First-principles data

Q: What does r²SCAN give for a neutral carbon-on-tin antisite (C_Sn) in SnSi2C3 (I-4m2, #119) (simulation box of 30 atoms)?
A: The calculated maximum gap around the Fermi energy is 1.606 eV and the calculated HOMO-LUMO gap is 1.606 eV.

Q: What does PBE give for a neutral lead-on-barium antisite (Pb_Ba) in Ba2PbTiO6 (barium lead titanium oxide) (Fm-3m, #225) (simulation box of 30 atoms)?
A: The calculated maximum gap around the Fermi energy is 1.291 eV and the calculated HOMO-LUMO gap is 1.291 eV.

When AgSbO3 (Fd-3m) is measured, the optical gap is 2.3 eV (at room temperature, by spectroscopic ellipsometry, on a polished pressed pellet).
Q: What does HSE06 give for AgSbO3 (Fd-3m)?
A: The calculated maximum gap around the Fermi energy is 2.053 eV and the calculated HOMO-LUMO gap is 2.053 eV.

In the lab, HInO2 (Pmn21) shows an optical gap of 3.7 eV (at an unstated temperature, by diffuse reflectance, on a powder).
Task: estimate the HSE06+D3(BJ) result for a neutral indium vacancy defect (Vac_In) in HInO2 (Pmn21, #31) (simulation box of 32 atoms) (remark: doubtful).
Answer: calculated maximum gap around the Fermi energy 1.651 eV

Q: What does PBE0@PBE give for In2SeS (P3m1)?
A: The calculated maximum gap around the Fermi energy is 1.853 eV and the calculated HOMO-LUMO gap is 1.853 eV.

As measured, MgGeO3 (Pbca) has an optical gap of 5.68 eV (polycrystal, 295 K, diffuse reflectance).
Q: What does r²SCAN give for MgGeO3 (R32)?
A: The calculated maximum gap around the Fermi energy is 3.363 eV and the calculated HOMO-LUMO gap is 3.363 eV.

Task: estimate the r²SCAN result for ordered Pb2AlTa0.5Nb0.5O6 (I4/mmm, #139).
Answer: calculated maximum gap around the Fermi energy 1.544 eV and calculated HOMO-LUMO gap 1.544 eV

Q: What does mBJ give for substitutional indium on the iron site (In_Fe) in calcite-type FeBO3 (1-in-8 replacement)?
A: The calculated maximum gap around the Fermi energy is 2.400 eV and the calculated HOMO-LUMO gap is 2.400 eV.

Task: estimate the r2SCAN+rVV10 result for LuOI (P4/nmm).
Answer: calculated maximum gap around the Fermi energy 3.658 eV and calculated HOMO-LUMO gap 3.658 eV

Q: What does PBE give for a neutral Li vacancy in layered LiCoO2 (R-3m) (28-atom cell)?
A: The calculated maximum gap around the Fermi energy is 0.928 eV and the calculated HOMO-LUMO gap is 0.000 eV.

Q: What does BLYP+D3 give for substitutional indium on the cadmium site (In_Cd) (next to 3 S and 1 Se) in ordered CdS0.5Se0.5 (P3m1, #156) (1-in-18 replacement)?
A: The calculated maximum gap around the Fermi energy is 0.539 eV and the calculated HOMO-LUMO gap is 0.000 eV.

Q: What does LDA give for substitutional tin on the scandium site (Sn_Sc) in ordered In0.5Sc0.5N (P3m1, #156) (-1% biaxial strain in the (0001) plane, 1/9 doping)?
A: The calculated maximum gap around the Fermi energy is 1.299 eV and the calculated HOMO-LUMO gap is 0.000 eV.

Q: What does PBE+D3(BJ) give for ordered Mg0.75Zn0.25S0.5Te0.5 (Cmm2, #35)?
A: The calculated maximum gap around the Fermi energy is 1.403 eV and the calculated HOMO-LUMO gap is 1.403 eV.

Experiment gives undoped MgSiO3 (enstatite, Pbca) a band gap of 8.8 eV (300 K, normal-incidence specular reflectance).
Task: estimate the LAK result for substitutional chlorine on the oxygen site (Cl_O) (site 2 of 3) in MgSiO3 (C2/m, #12) (1-in-18 replacement).
Answer: calculated maximum gap around the Fermi energy 4.618 eV and calculated HOMO-LUMO gap 0.000 eV

Q: What does r2SCAN0 give for substitutional tin on the aluminum site (Sn_Al) in InAlS3 (indium aluminum sulfide) (R-3, #148) (1-in-6 replacement)?
A: The calculated maximum gap around the Fermi energy is 1.743 eV and the calculated HOMO-LUMO gap is 0.000 eV.

Task: estimate the HSE06@PBE result for ordered In0.75Ga0.25Se (P3m1, #156).
Answer: calculated maximum gap around the Fermi energy 0.977 eV and calculated HOMO-LUMO gap 0.977 eV

Q: What does r2SCAN+rVV10 give for ordered W0.75Mo0.25Se2 (Pmm2, #25)?
A: The calculated maximum gap around the Fermi energy is 0.911 eV and the calculated HOMO-LUMO gap is 0.911 eV.

When Mg0.4Zn0.6O (alloy, wurtzite, P63mc) is measured, the optical gap is 4.35 eV (film, 298 K, approximate, excitonic absorption edge, barrier layers, optical transmittance).
Q: What does PBE+D3(BJ) give for ordered Mg0.4Zn0.6O (R3m, #160)?
A: The calculated maximum gap around the Fermi energy is 1.311 eV and the calculated HOMO-LUMO gap is 1.311 eV.

Task: estimate the HSE06 result for CaCrF4 (calcium chromium fluoride) (I4/mcm, #140).
Answer: calculated maximum gap around the Fermi energy 4.494 eV, calculated HOMO-LUMO gap 4.494 eV and maximum spin magnetic moment on a single atom 3.726 μB

Measurements on undoped Si3N4 (cubic spinel, Fd-3m) find a band gap of 4.8 eV (powder, soft X-ray absorption and emission spectroscopy).
Task: estimate the PBE+D3 result for Ce substituting for Si (4-fold site) in γ-Si3N4 (Fd-3m) (16.7% Ce).
Answer: calculated maximum gap around the Fermi energy 1.588 eV and calculated HOMO-LUMO gap 1.588 eV

Task: estimate the HSE06@PBE result for a neutral germanium-on-silicon antisite (Ge_Si) (site 2 of 5) in ordered Ge0.5Si2.5N4 (Pm, #6) (simulation box of 28 atoms).
Answer: calculated maximum gap around the Fermi energy 5.505 eV and calculated HOMO-LUMO gap 5.505 eV

Q: What does PBE0@PBE give for a neutral oxygen vacancy defect (Vac_O) (site 1 of 3) in ordered Ge0.75Si0.25O2 (Immm, #71) (simulation box of 36 atoms)?
A: The calculated maximum gap around the Fermi energy is 3.078 eV and the calculated HOMO-LUMO gap is 3.078 eV.

Q: What does PBE+D3(BJ) give for a neutral Se vacancy (site 2 of 2) in InGa3Te2Se2 (P3m1) (32-atom cell) (remark: doubtful: the cell, or its vacuum, may be too small for this result)?
A: The calculated maximum gap around the Fermi energy is 0.201 eV and the calculated HOMO-LUMO gap is 0.201 eV.

Task: estimate the PBEsol+D3(BJ) result for substitutional germanium on the silicon site (Ge_Si) in PbSi2C3 (Imm2, #44) (1-in-10 replacement).
Answer: calculated maximum gap around the Fermi energy 0.758 eV and calculated HOMO-LUMO gap 0.758 eV

Task: estimate the HSE06 result for substitutional antimony on the selenium site (Sb_Se) (next to 3 Al) in ordered In0.5Al0.5Se0.5Te0.5 (P3m1, #156) (with 12.5% antimony).
Answer: calculated maximum gap around the Fermi energy 1.091 eV and calculated HOMO-LUMO gap 0.000 eV

Q: What does r²SCAN give for a neutral O vacancy (site 4 of 4) in Cd2MoWO8 (P2) (24-atom cell)?
A: The calculated maximum gap around the Fermi energy is 1.657 eV and the calculated HOMO-LUMO gap is 1.186 eV.

Task: estimate the HSE06@PBE result for a neutral magnesium-on-cadmium antisite (Mg_Cd) in ordered CaMg0.5Cd0.5NI (Cmm2, #35) (simulation box of 32 atoms).
Answer: calculated maximum gap around the Fermi energy 1.625 eV and calculated HOMO-LUMO gap 1.625 eV

Q: What does LDA give for CuAu-ordered Al0.5Ga0.5N?
A: The calculated maximum gap around the Fermi energy is 2.875 eV and the calculated HOMO-LUMO gap is 2.875 eV.

In the lab, Si0.5Ge0.5 (alloy, amorphous) shows an optical gap of 1.43 eV (film, hydrogenated a-Si,Ge:H, about 50 at.% Ge, magnetron sputtered, Tauc plot).
Task: estimate the GFN1-xTB (tight binding) result for SiGe (R3m).
Answer: calculated maximum gap around the Fermi energy 0.275 eV and calculated HOMO-LUMO gap 0.275 eV

Q: What does HSE06 give for ordered Ge0.625Si0.375 (P3m1, #156)?
A: The calculated maximum gap around the Fermi energy is 0.982 eV and the calculated HOMO-LUMO gap is 0.982 eV.

In experiments on Mg0.5Zn0.5O (alloy, P63mc), the band gap is 4.5 eV (film).
Q: What does PBE give for a neutral oxygen vacancy defect (Vac_O) (next to 1 Mg and 3 Zn) in ordered Mg0.5Zn0.5O (Cm, #8) (-2% biaxial strain in the (10-10) plane, 32-atom supercell)?
A: The calculated maximum gap around the Fermi energy is 2.224 eV and the calculated HOMO-LUMO gap is 2.224 eV.

Task: estimate the PBE+D3(BJ) result for a neutral N interstitial in GeSi2N4 (I-42d) (28-atom cell).
Answer: calculated maximum gap around the Fermi energy 1.127 eV and calculated HOMO-LUMO gap 0.303 eV